DFT results

PBE run on SnGeSiN4 [Pm] finished: calculated E_gap = 1.51 eV
MACE-MPA-0 (machine-learned potential) run on Ti2Cr2AlN3 [#186], -4.5% biaxial strain in the (0001) plane, other dimensions held finished: ΔE vs. the undeformed cell = 67.11 meV per atom, direction-averaged in-plane stress σip (positive for tension) = -26.16 GPa
r2SCAN run on niobium dioxide [#141], +3% biaxial strain in the (001) plane finished: calculated E_gap = 0.00 eV; vs lab value: unstrained NbO2 (I41/a): band gap = 0.88 eV
PBEsol run on scandium aluminate [#155], -1.5% biaxial strain in the (11-20) plane (remark: doubtful) finished: direction-averaged hole mass mh (harmonic mean) = 1.205 mₑ
r2SCAN run on CdS2 [#205], on the lattice of ZnS2 finished: calculated lowest direct band-gap energy E_dir = 1.612 eV
PET-OMAD-S (machine-learned potential) run on TiMoN2 [P4/mmm] finished: heat of formation = -1.10 eV/atom
LDA run on LiRuSc2 [Fm-3m] finished: volume per atom = 16.2 A^3/atom
PBE run on Y2GeSiO7 [#8] finished: electron effective mass m* = 0.48 mₑ
PBEsol run on MgZnO2 [C2] finished: volume per atom = 11.9 A^3/atom
SevenNet-0 (machine-learned potential) run on h-BN-type magnesium oxide, at 4 GPa finished: lowest q = 0 optical phonon frequency ν_opt (minus sign if imaginary) = 275.5 cm-1
WC run on LiPt4Au2Cd [#47], +2.4% biaxial strain in the (001) plane, other dimensions held finished: D(E) averaged from about 0.2 eV below to about 0.2 eV above EF = 0.522 states/eV per atom
HSE06 run on In2AlAsP2 [#156], at 2 GPa finished: calculated lowest direct band-gap energy E_dir = 1.520 eV
MACE-MPA-0+D3(BJ) (machine-learned potential) run on NaCuH2O2 [#5] finished: volume per atom = 11.3 A^3/atom
PET-OMAD-S (machine-learned potential) run on Cd8Se7Te [#12] finished: lowest q = 0 optical phonon frequency ν_opt (minus sign if imaginary) = 24.63 cm-1
PBE0 run on Zn2SeTe [#156] finished: calculated lowest direct band-gap energy E_dir = 1.815 eV; vs lab value: ZnSe0.5Te0.5 (alloy, F-43m): band gap = 2.12 eV
LDA run on WSn3STe7 [#6], on the lattice of WMo3STe7 finished: D(E) averaged from about 0.4 eV below to about 0.4 eV above EF = 0.498 states/eV per atom
r2SCAN run on Ti2AuCuSi4 [#115], at 15 GPa finished: calculated E_gap = 0.00 eV
PBEsol run on nickel orthotellurate [#146] (remark: not the ground state; doubtful) finished: avg. NN distance at the Te site (6 neighbors) = 1.981 Å
PBE run on In2AsSb [#156], -1.5% uniaxial strain along [0001] finished: calculated E_gap = 0.00 eV; vs lab value: InAs0.50Sb0.50 (alloy, zinc blende, F-43m): band gap = 0.11 eV (film, 5 K, magneto-infrared transmission)
r2SCAN run on RuNiGe2 [Pmn21], -3% biaxial strain in the (010) plane finished: d_max from Ni to its first coordination shell = 2.548 Å, lattice strain Δd/d0 of the (010) planes = 3.165 %
rev-vdW-DF2 run on thortveitite-type indium germanate, -1% uniaxial strain along [010] (remark: doubtful) finished: direction-averaged hole mass mh (harmonic mean) = 1.236 mₑ
PBEsol run on rutile germania [#136] finished: heat of formation = -1.64 eV/atom; vs lab value: formation enthalpy = -580.1 kJ/mol (298.15 K)
HSE06 run on SbInSeTe2, 2D sheet finished: calculated E_gap = 0.96 eV
PBEsol run on Ba2SnTiO6 [#38], +1% biaxial strain in the (001) plane, other dimensions held finished: average nearest-neighbour interatomic distance = 2.129 Å, distance from titanium to the closest atom in its first coordination shell = 1.847 Å, d_max from Ti to its first coordination shell = 1.971 Å
PBEsol run on Mg2ZnO3 [#47] (remark: without LO-TO splitting) finished: highest optical phonon frequency at Γ = 604 cm-1
MACE-MPA-0+D3(BJ) (machine-learned potential) run on In4Sb3P [#215], +1.5% uniaxial strain along [110] finished: volume per atom = 32.5 A^3/atom
optB88-vdW run on K2TaNbO6 [P4/mmm] finished: volume per atom = 12.9 A^3/atom
HSE06@PBE run on In3BN4 [#156] finished: calculated E_gap = 1.22 eV
PBE run on ZrMo5N6 [#12], +3% biaxial strain in the (010) plane, other dimensions held finished: D(E) averaged from about 0.4 eV below to about 0.4 eV above EF = 0.435 states/eV per atom
LDA run on ZrTi3Si4 [#6] finished: D(E) averaged from about 0.2 eV below to about 0.2 eV above EF = 0.306 states/eV per atom
MACE-MPA-0 (machine-learned potential) run on ScInAl2O6 [#155], R32 order with 100% unlike pairs finished: modulus of rigidity (Hill average) = 91.76 GPa, Young's modulus (Voigt–Reuss–Hill average) = 237.1 GPa, maximum zone-centre phonon frequency ω_max of the modelled cell = 678.8 cm-1, energy relative to the R3 ordering = 2.726 meV per atom, ν_VRH = 0.292, isotropic aggregate VP = 8.014 km s⁻¹
SevenNet-l3i5 (machine-learned potential) run on CaZn3O4 [#38] finished: volume per atom = 14.3 A^3/atom